{"compound": "BaNb2O4", "space_group": "Pbcm, No. 57", "system": "gap: HSE06, wavelength: 589, thickness: 500", "method": "r2SCAN with independent particles and HSE06's gap, where absorption reaches 1 per μm", "remark": "by direct transitions alone, 0.13 eV above the indirect gap", "absorption onset (α = 1 μm⁻¹) [eV]": 1.59}
{"compound": "RbGeF3", "space_group": "P21/m", "method": "r2SCAN, of the electrons alone, at long wavelengths", "refraction index": 1.534, "linear birefringence": 0.112}
{"compound": "MgZnAs4", "space_group": "F222", "method": "r2SCAN+rVV10", "mh* along the heaviest direction [mₑ]": 0.96, "energy separation between the highest and second-highest valence bands at the VBM k-point [eV]": 0.60, "minimum energy separation to the next conduction band for states near the CBM [eV]": 0.25, "minimum VB1–VB2 splitting over states near the VBM [eV]": 0.48, "mean effective mass m* of the heavier charge carrier [mₑ]": 0.34}
{"compound": "silica", "space_group": "C2/m, No. 12", "method": "DFT (r2SCAN)", "calculated direct gap Eg^dir [eV]": 6.62, "experiment": "SiO2 (P42/mnm): optical gap 8.75 eV (single crystal, 290 K, optical absorption threshold)"}
{"compound": "Sr2LaAlO5", "space_group": "Pna21", "method": "DFT (r2SCAN)", "magnetization M [μB/atom]": 0.00}
{"compound": "CaRh2As2", "space_group": "I4/mmm, No. 139", "method": "DFT (r2SCAN)", "remark": "the magnetic order is undecided", "maximum local moment m_max [μ_B]": 0.31, "spontaneous magnetization [T]": 0.00, "modulus of the electron spin polarization P(EF) [%]": 0.0, "magnetic energy difference ΔE = E_other − EFM (lowest-energy other order) [meV per magnetic atom]": -3}
{"compound": "demicheleite-(I) (BiSI)", "space_group": "Pnma", "method": "rev-vdW-DF2", "heat of formation [eV per atom]": -0.45, "experiment": "formation enthalpy -120 kJ/mol (at 298 K, by electromotive force measurements)"}
{"compound": "BaAg2SiS4", "space_group": "I-42m, No. 121", "method": "r2SCAN+rVV10", "average volume per atom [Å³/atom]": 22.6}
{"compound": "Sr2NiZrO6", "space_group": "R-3, No. 148", "method": "DFT (r2SCAN)", "remark": "without LO-TO splitting", "highest Γ-point phonon frequency [cm⁻¹]": 799}
{"compound": "gallium monochloride", "space_group": "Cmcm, No. 63", "method": "rev-vdW-DF2", "calculated band gap Eg [eV]": 1.61}
{"compound": "GaSn2Br5", "space_group": "P21/c, No. 14", "method": "r2SCAN+rVV10", "calculated Kane parameter Ep for the transition across the lowest direct bandgap [eV]": 0.00}
{"compound": "Li2NiN", "space_group": "P-3m1, No. 164", "method": "DFT (PBEsol)", "ρel-ph (T = 300 K, lowest-resistivity direction) [uOhm cm]": 1.53, "resistivity anisotropy ρ_max/ρ_min": 18.74, "electron-phonon resistivity at 77 K in the Ziman approximation [uOhm cm]": 0.47, "temperature coefficient of the phonon-limited resistivity at 300 K [% per K]": 0.43, "τ_Drude(300 K) [fs]": 49.5, "Drude plasma frequency ωp from PBEsol [eV]": 4.89}
{"compound": "NaCa3SbO6", "space_group": "R-3c, No. 167", "method": "PBEsol, quasi-harmonic to first order", "direction-averaged linear CTE at 300 K from PBEsol [ppm/°C]": 12.0, "PBEsol mean coefficient of linear thermal expansion (CLTE) between 300 and 1000 K [ppm/°C]": 13.5, "average Grüneisen parameter at 300 K (PBEsol)": 1.26, "thermal pressure coefficient αK_T at 300 K (PBEsol) [MPa/K]": 3.29}
{"compound": "KYTe2", "space_group": "R-3m, No. 166", "method": "r2SCAN+rVV10", "average volume per atom [Å³/atom]": 35.0}
{"compound": "lead telluride", "space_group": "P63/mmc, No. 194", "system": "temperature: 600, bands: hse06, doping: 20", "method": "Boltzmann transport at a constant relaxation time (r2SCAN's bands fitted to HSE06's, with spin-orbit coupling)", "S (p-type, 10²⁰ cm⁻³, 600 K, constant τ) [μV/K]": 195, "hole m*_cond at p = 10²⁰ cm⁻³ and 600 K [mₑ]": 0.48, "complexity factor Nv*K* at a hole doping level of 10²⁰ cm⁻³ and T = 600 K": 3.7, "(S²σ)_max for hole doping (CRTA, τ = 10 fs, T = 600 K) [μW/(cm K²)]": 30.7, "best-axis power factor S²σ at optimal hole doping at 600 K for a relaxation time of 10 fs [μW/(cm K²)]": 43.6, "thermoelectric power factor (PF) anisotropy ratio, best/worst axis, with hole doping optimised for the best axis (T = 600 K)": 1.8}
{"compound": "LiInTeCl2", "space_group": "Pmn21, No. 31", "method": "DFT (r2SCAN)", "average volume per atom [Å³/atom]": 29.4}
{"compound": "Li2PtBi", "space_group": "F-43m, No. 216", "method": "r2SCAN+rVV10", "heat of formation [eV per atom]": -0.54}
{"compound": "PdAg5CdIn", "space_group": "P4/mmm", "method": "DFT (r2SCAN)", "density [g cm⁻³]": 10.25, "energy above the lowest-energy combination of other phases [meV atom⁻¹]": 35, "cohesive energy (E_coh) [eV per atom]": 2.87, "DOS at EF [per eV per atom]": 0.30}
{"compound": "La2FePdO6", "space_group": "C2/m, No. 12", "method": "DFT (r2SCAN)", "mh* along the heaviest direction [mₑ]": 2.45, "energy separation between the highest and second-highest valence bands at the VBM k-point [eV]": 1.53, "minimum energy separation to the next conduction band for states near the CBM [eV]": 0.93, "minimum VB1–VB2 splitting over states near the VBM [eV]": 1.16}
{"compound": "LaOS", "space_group": "Cmce", "method": "Boltzmann equation in PBEsol", "directionally averaged phonon thermal conductivity at 300 K calculated with PBEsol [W/mK]": 5.13}
{"compound": "Tl3OBr", "space_group": "Pmma", "method": "r2SCAN+rVV10", "average electron effective mass [mₑ]": 0.25}
{"compound": "FeRhAl2", "space_group": "I4/mmm, No. 139", "method": "DFT (r2SCAN)", "magnetization M [μB/atom]": 0.00}
{"compound": "lithium tetrafluoroborate", "space_group": "I41/a, No. 88", "method": "r2SCAN+rVV10", "calculated band gap Eg [eV]": 9.60}
{"compound": "BaY2Si3O10", "space_group": "P21/m, No. 11", "method": "DFT (r2SCAN)", "average volume per atom [Å³/atom]": 13.6, "experiment": "volume 13.51 Å³/atom (293 K, diffraction)"}
{"compound": "NaOH·H2O", "space_group": "Pc, No. 7", "method": "rev-vdW-DF2", "polar well depth [meV atom⁻¹]": 9.3, "polarisation switching energy barrier Eb [meV atom⁻¹]": 9.3}
{"compound": "ZrBrCl2", "space_group": "Amm2, No. 38", "method": "rev-vdW-DF2", "magnetization M [μB/atom]": 0.00}
{"compound": "Zr4PSBr4", "space_group": "Pm, No. 6", "method": "vdW-DF3-opt2", "density [g cm⁻³]": 5.42, "DOS at EF [per eV per atom]": 0.285}
{"compound": "Nb2O4(TeO3)", "space_group": "C2, No. 5", "method": "r2SCAN+D4", "lowest Γ-point optical vibrational wavenumber [cm⁻¹]": 66, "highest Γ-point phonon frequency including LO–TO splitting [cm⁻¹]": 951, "minimum eigenvalue of the static dielectric tensor": 17.20}
{"compound": "Ba8PbP4", "space_group": "I-4", "system": "temperature: 300", "method": "Boltzmann equation in PET-MAD, on a structure that the potential relaxed and DFT didn't", "mean phonon thermal conductivity κph at 300 K from the Peierls-Boltzmann equation with a learned interatomic potential [W/mK]": 0.61, "largest principal value of the lattice thermal conductivity tensor at 300 K (machine learning interatomic potential, phonon BTE) [W/mK]": 0.64, "lattice contribution to the thermal conductivity at 300 K, minimized over direction (Boltzmann equation, ML interatomic potential) [W/mK]": 0.59, "κL,max/κL,min at 300 K (MLIP, BTE)": 1.08, "mean phonon thermal conductivity κph at 300 K for isotopically pure material (Boltzmann transport, machine-learned force field) [W/mK]": 0.61, "mode-averaged relative phonon linewidth ⟨Γ/ω⟩ (MLFF + BTE, 300 K) [%]": 3.8}
{"compound": "fluorite-type niobium dihydride", "method": "DFT (PBEsol)", "logarithmically averaged phonon energy ħω_log [meV]": 22.8, "intrinsic London penetration depth [nm]": 39, "ξ0 (clean limit) [nm]": 1438, "λep⟨(ħω)²⟩ [meV²]": 1023}
{"compound": "Pt2CuZn", "space_group": "P4/mmm, No. 123", "method": "DFT (r2SCAN)", "average volume per atom [Å³/atom]": 13.8}
{"compound": "K3OBr", "space_group": "Pm-3m", "method": "r2SCAN, of the electrons alone, at long wavelengths", "linear birefringence": 0.000, "refraction index": 1.647}